Calculated properties

C10H6Cl2N2S2 (P-1) was studied in r²SCAN+D3(BJ), where its cell volume per atom equals 12.4 A^3/atom. In the lab, it shows a volume of 12.72 Å³/atom (153 K, diffraction).